First-principles data

MgCu2SiTe4 (space group I-4) was studied in at 0 K, r²SCAN+rVV10, where its maximum r_ij^S equals 4.94 pm/V, its maximum n³r (clamped) equals 149.7 pm/V and its best-direction ratio of clamped n³r to the dielectric constant along the field equals 13.44 pm/V. orthorhombic SnCd2O4 was studied in perturbation theory (r²SCAN), where its ion-clamped dielectric constant passed to AMSET equals 4.7. OsBaB (space group Pmmn) was studied in vdW-DF3-opt2, where its heat of formation equals -0.12 eV per atom. Within HSE06, on the structure from r²SCAN, Ag3Ga(PO4)2 (space group C2/m) is found to have an electronic contribution to the relative permittivity at the HSE06 level of 3.48. Within linear response in r²SCAN, Zr2Se (space group P6_3/mmc) is found to have a λ_ep (r2SCAN, with any SOC correction) of 0.31. RuMn3 (space group Cmcm) was studied in DFT (r2SCAN), where its cell volume per atom equals 13.9 Å³/atom. Within DFT (r2SCAN), RbCaSb (space group P4/nmm) is found to have a lattice thermal conductivity along the most conductive direction at 300 K (dispersion-corrected r2SCAN) of 1.69 W/mK. NiAs-type CrSb (space group P63/mmc) was studied in DFT (r2SCAN), where its crystal density equals 6.90 g/cc, its ΔE vs. competing phases equals -85 meV/atom, its E_coh per atom equals 3.15 eV per atom and its DOS(E_F) equals 0.41 per eV per atom. Experiment gives it a density of 7.11 g/cm³. spiroffite (Mn2Te3O8) was studied in DFT (r2SCAN), where its maximum on-site magnetic moment equals 4.10 μ_B, its saturation magnetisation μ_0M_s equals 0.00 T and its FM stabilisation energy against the most favourable competing order equals -21 meV per magnetic atom. SrPd (space group Pm-3m) was studied in DFT (r2SCAN), where its heat of formation equals -0.53 eV per atom. Within DFT (r2SCAN), KNaGdTaO5 (space group P4/nmm) (remark: the magnetic order is undecided) is found to have a maximum on-site magnetic moment of 6.90 μ_B, a saturation magnetisation μ_0M_s of 0.62 T and a FM stabilisation energy against the most favourable competing order of 0.0 meV per magnetic atom. Within DFT (r2SCAN), Hf6CN5 (space group C2/m) is found to have a bulk modulus of 273 GPa. Within DFT (r2SCAN), antiperovskite TlTi3N is found to have a cell volume per atom of 14.9 Å³/atom. Within DFT (r2SCAN), the (101) facet of trirutile MgSb2O6 is found to have a surface energy per unit area of 1.60 J m-2. Within rev-vdW-DF2, fluorite CdF2 is found to have a cell volume per atom of 13.3 Å³/atom. As measured, it has a volume of 13.03 Å³/atom (diffraction). Within r²SCAN+rVV10, SnCdCuAgSe4 (space group I-4) is found to have a ΔE vs. competing phases of 10 meV/atom and an E_coh per atom of 3.28 eV per atom. Within hybrid DFT (HSE06), TaLiTeO6 (space group R3) is found to have a κ_ph at 300 K along the most thermally conductive direction, from the BTE at the HSE06 level of 15.16 W/mK. Within r²SCAN+rVV10, the (12-35) surface of Ba2Zr7O16 (space group R-3) is found to have a surface energy per unit area of 1.28 J m-2. Within DFT (r2SCAN), the (21-31) facet of W3TaZrHf (space group R3m) is found to have a surface energy per unit area of 3.13 J m-2. Within Eliashberg theory (on r²SCAN's linear response, with PBEsol's spin-orbit correction), Sc5Sb4Se (space group Immm) is found to have a Sommerfeld constant from r2SCAN with any spin-orbit coupling correction included of 7.78 mJ/(mol K²), an anisotropic Eliashberg Tc with the r2SCAN functional (incl. SOC correction, if any) of 0.0 K, a total EPC strength of 0.19, a superconducting transition temperature from isotropic Eliashberg theory of 0.0 K, a λ⟨ω²⟩ (r2SCAN, with any SOC correction) of 83 meV² and a logarithmic average phonon frequency ω_log in r2SCAN, including any spin-orbit correction of 18.2 meV. ordered Mg0.75Cd0.25Te (space group P-4m2) (temperature: 600, bands: hse06, carriers: electrons, doping: 19) was studied in strained cells' stresses (r²SCAN+rVV10), where its longitudinal elastic modulus (AMSET input) equals 57 GPa. Within DFT (r2SCAN), the (111) surface of Cu3VS4 (space group P-43m) (remark: may be polar) is found to have a surface energy per unit area of 0.68 J m-2. Within r²SCAN+U, Ta2NiBa3O9 (space group P-3m1) is found to have a bulk modulus of 154 GPa. The (10-10) surface of Sm3CuGeS7 (space group P63) was studied in DFT (r2SCAN) (remark: 4f levels left out), where its ionization potential equals 5.78 eV.